Computed values

DFT (PBEsol) gives PtSe in P4<sub>2</sub>/mmc, tetragonal a heat of formation of -0.25 eV/atom.
DFT (PBEsol) predicts that CaYRu<sub>2</sub>Si<sub>2</sub> in P4mm, tetragonal has a heat of formation of -0.75 eV/atom.
PET-OMAD-S (machine-learned potential) gives SrMg<sub>2</sub>SnSi in I4mm, tetragonal a heat of formation of -0.40 eV/atom.
mBEEF predicts that MgBe<sub>3</sub>O<sub>4</sub> in P6<sub>3</sub>mc, hexagonal has a heat of formation of -2.91 eV/atom.
rVV10 predicts that TaV2S6 in R-3 has a heat of formation of -1.04 eV/atom.
MS2 gives NaGaSi in P6<sub>3</sub>/mmc, hexagonal (remark: doubtful: it includes the strain energy of another functional's geometry) a heat of formation of 0.02 eV/atom.
r2SCAN+D3(BJ) predicts that OsOBr<sub>2</sub> in Immm, orthorhombic has a heat of formation of -0.72 eV/atom.
DFT (PBEsol) gives Cu<sub>3</sub>InSb in P-6m2, hexagonal a heat of formation of 0.13 eV/atom.
PET-MAD-S 1.6 (machine-learned potential) predicts that Ti2ZnGa in P4/mmm has a heat of formation of -0.42 eV/atom.
r2SCAN+SOC gives Nb<sub>2</sub>WVC<sub>4</sub> in P3m1, trigonal a heat of formation of -0.20 eV/atom.
DFT-LDA predicts that Na<sub>2</sub>SrSnBr<sub>6</sub> in R3, rhombohedral has a heat of formation of -1.74 eV/atom.
r2SCAN meta-GGA predicts that Ga<sub>2</sub>B<sub>2</sub>As<sub>2</sub>PSb in P2, monoclinic has a heat of formation of -0.01 eV/atom.
r2SCAN meta-GGA gives Ti<sub>2</sub>Se in P6<sub>3</sub>/mmc, hexagonal a heat of formation of -0.82 eV/atom.
HSE06 hybrid DFT predicts that Cu2In2SeSTe2 in C2 has a heat of formation of -0.49 eV/atom.
SCAN gives Li<sub>2</sub>TeIBr<sub>5</sub> in Cm, monoclinic (remark: doubtful: it includes the strain energy of another functional's geometry) a heat of formation of -1.11 eV/atom.
r2SCAN meta-GGA predicts that thortveitite-type Sc<sub>2</sub>Ge<sub>2</sub>O<sub>7</sub> has a heat of formation of -2.77 eV/atom.
DFT-LDA gives YCu5Te in P4/mmm a heat of formation of 0.15 eV/atom.
r2SCAN+SOC predicts that YRh<sub>2</sub>Sn in I4/mmm, tetragonal has a heat of formation of -0.83 eV/atom.
DFT (PBEsol) gives Zn2Cd2SSe2Te in Cm a heat of formation of -0.56 eV/atom.
HSE06 hybrid DFT predicts that MoRh2Al in P4/mmm (remark: doubtful: it includes the strain energy of another functional's geometry) has a heat of formation of -0.77 eV/atom.
rev-vdW-DF2 predicts that Cd<sub>2</sub>Al in P-62m, hexagonal has a heat of formation of 0.13 eV/atom.
DFT (PBEsol) predicts that Mg<sub>5</sub>InGa in P4/mmm, tetragonal has a heat of formation of -0.06 eV/atom.
SevenNet-0+D3(BJ) (machine-learned potential) gives Ga4PAsSb2 in Pmm2 a heat of formation of -0.19 eV/atom.
PET-MAD-S 1.6 (machine-learned potential) gives Hf<sub>3</sub>NbRh<sub>2</sub> in P4/mmm, tetragonal a heat of formation of -0.61 eV/atom.
PET-OMAD-S (machine-learned potential) gives WZrSiGe in Pmm2, orthorhombic a heat of formation of -0.23 eV/atom.
rev-vdW-DF2 predicts that LaTaO<sub>4</sub> in P4/nbm, tetragonal (remark: doubtful: it includes the strain energy of another functional's geometry) has a heat of formation of -3.42 eV/atom.
In the lab, SrSi2 (I41/amd) shows a formation enthalpy of -120.9 kJ/mol (298 K, Knudsen effusion mass spectrometry and weight loss). r2SCAN+SOC gives SrSi<sub>2</sub> in P6<sub>3</sub>/mmc, hexagonal a heat of formation of -0.39 eV/atom.
r2SCAN-L gives Li<sub>2</sub>SrSnSe<sub>4</sub> in I-42m, tetragonal a heat of formation of -1.27 eV/atom.
r2SCAN meta-GGA gives BaCaCdTe3 in Cmcm a heat of formation of -1.51 eV/atom.
r2SCAN meta-GGA predicts that Cs<sub>2</sub>AgCl in P4/mmm, tetragonal has a heat of formation of -1.05 eV/atom.
optB86b-vdW gives Cd<sub>3</sub>ZnS<sub>2</sub>Te<sub>2</sub> in R3m, rhombohedral (remark: doubtful: it includes the strain energy of another functional's geometry) a heat of formation of -0.53 eV/atom.
Measurements on MgSiO3 (R-3) find a formation enthalpy of -1486.6 kJ/mol (ilmenite, 298 K). HSE06+D3(BJ) predicts that akimotoite (MgSiO<sub>3</sub>) (remark: doubtful: it includes the strain energy of another functional's geometry) has a heat of formation of -2.99 eV/atom.